formula & space group & case & method & average volume per atom [Å³/atom] & observed \\
\hline
LiAgP2Se6 & C2 & - & PBEsol & 22.5 & - \\
GaNbS$_4$ & P2/m & - & PBE+D3(BJ) & 19.4 & - \\
Pb3Ti2SnO9 & Cm & - & BLYP & 15.6 & - \\
Ge3P4 & P63/m & - & r2SCAN & 23.6 & - \\
Ti3Co3Ge2Si & P-62m & +1% biaxial strain in the (0001) plane & MACE-MPA-0 (machine-learned potential) & 13.6 & - \\
CuGa$_2$ & Amm2 & at 1.5 GPa & CHGNet 0.3.0 (machine-learned potential) & 16.2 & CuGa2 (P4/mmm) at ambient pressure: volume 15.59 Å³/atom (diffraction) \\
cesium hexaiodoplatinate(IV) & Fm-3m & - & LDA & 37.2 & volume 40.73 Å³/atom (diffraction) \\
Cd$_2$InGaO$_5$ & P6$_3$/mmc & (10-10)-plane biaxial strain: +1.6% & MACE-MPA-0 (machine-learned potential) & 14.3 & - \\